First-principles data

Measurements on BeCl2 (Ibam) find a volume of 22.58 Å³/atom (diffraction). With SCAN, we obtain for alpha-BeCl2 (Ibam) a cell volume per atom of 23 Å^3/atom.
In experiments on AgBiP2S6 (P-1), the volume is 21.67 Å³/atom (293 K, diffraction). Calculations on triclinic AgBiP₂S₆ (P-1) with revPBE+D3 yield a cell volume per atom of 20 Å^3/atom.
In the lab, GdB6 (Pm-3m) shows a volume of 9.93 Å³/atom (diffraction). Calculations on GdB6 (Pm-3m) with r2SCAN+D4 yield a cell volume per atom of 10 Å^3/atom.
As measured, CaMg2 (P63/mmc) has a volume of 28.62 Å³/atom (diffraction). With LAK, we obtain for CaMg2 (P63/mmc) a cell volume per atom of 28 Å^3/atom.
Experimentally, CsCeCdSe3 (Cmcm) has a volume of 32.91 Å³/atom (153 K, diffraction). With optB86b-vdW, we obtain for CsCeCdSe3 (Cmcm) a cell volume per atom of 33 Å^3/atom.
In the lab, AuGa2 (Fm-3m) shows a volume of 18.57 Å³/atom (diffraction). Calculations on fluorite-type AuGa₂ with r2SCAN+D3 yield a cell volume per atom of 19 Å^3/atom.
With rVV10, we obtain for Cr₂GeC MAX phase a cell volume per atom of 12 Å^3/atom.
Experimentally, Gd5Si3 (P63/mcm) has a volume of 25.19 Å³/atom (diffraction). Calculations on Gd5Si3 (P63/mcm) with r2SCAN+D4 yield a cell volume per atom of 25 Å^3/atom.
In experiments on HfV2 (Fd-3m), the volume is 16.87 Å³/atom (diffraction). With optB88-vdW, we obtain for C15 HfV₂ a cell volume per atom of 16 Å^3/atom.
Measurements on RhGa3 (Cmc21) find a volume of 15.56 Å³/atom (diffraction). Calculations on tetragonal RhGa₃ (P4₂/mnm) with DFT-r2SCAN yield a cell volume per atom of 17 Å^3/atom.
As measured, Li2Te (Fm-3m) has a volume of 22.93 Å³/atom (diffraction). With AM05, we obtain for antifluorite Li₂Te a cell volume per atom of 23 Å^3/atom.
Experiment gives Ba2YbTaO6 (Fm-3m) a volume of 14.77 Å³/atom (diffraction). With BLYP, we obtain for cubic double perovskite Ba₂YbTaO₆ a cell volume per atom of 16 Å^3/atom.
In experiments on Ba2Cu3O4Cl2 (I4/mmm), the volume is 19.10 Å³/atom (diffraction). With AM05, we obtain for tetragonal Ba₂Cu₃O₄Cl₂ (I4/mmm) a cell volume per atom of 19 Å^3/atom.
Measurements on CrO2 (P42/mnm) find a volume of 9.50 Å³/atom (diffraction). Calculations on rutile CrO₂ with r2SCAN+D3 yield a cell volume per atom of 9 Å^3/atom.
Measurements on Cs2AgSbCl6 (Fm-3m) find a volume of 30.32 Å³/atom (213 K, diffraction). With DFT-r2SCAN, we obtain for Cs2AgSbCl6 double perovskite (Fm-3m) a cell volume per atom of 31 Å^3/atom.
In the lab, BaZnF4 (Cmc21) shows a volume of 14.85 Å³/atom (295 K, diffraction). Calculations on orthorhombic BaZnF₄ (Cmc2₁) with rev-vdW-DF2 yield a cell volume per atom of 15 Å^3/atom.
Calculations on YAl2 (Fd-3m) with DFT-HSE06 yield a cell volume per atom of 20 Å^3/atom.
In experiments on Cs2ZnGe3S8 (P21/c), the volume is 27.55 Å³/atom (293 K, diffraction). Calculations on monoclinic Cs₂ZnGe₃S₈ (P2₁/c) with BLYP yield a cell volume per atom of 34 Å^3/atom.
In the lab, KLuW2O8 (C2/c) shows a volume of 12.85 Å³/atom (293 K, diffraction). Calculations on KLuW2O8 (C2/c) with BLYP yield a cell volume per atom of 14 Å^3/atom.
In experiments on LiYF4 (I41/a), the volume is 11.93 Å³/atom (diffraction). Calculations on tetragonal LiYF₄ (I4₁/a) with DFT-HSE06 yield a cell volume per atom of 12 Å^3/atom.
As measured, Cs2SnP2Se6 (P21/c) has a volume of 32.97 Å³/atom (293 K, diffraction). With BEEF-vdW, we obtain for monoclinic Cs₂SnP₂Se₆ (P2₁/c) a cell volume per atom of 37 Å^3/atom.
With BEEF-vdW, we obtain for hexagonal CaZnOS (P6₃mc) a cell volume per atom of 18 Å^3/atom.
Experimentally, TaCo2 (Fd-3m) has a volume of 12.59 Å³/atom (diffraction). With vdW-DF3-opt2, we obtain for C15 TaCo₂ (Fd-3m) a cell volume per atom of 12 Å^3/atom.
Experiment gives CdO (Fm-3m) a volume of 12.95 Å³/atom (diffraction). With DFT-r2SCAN, we obtain for B1 CdO a cell volume per atom of 13 Å^3/atom.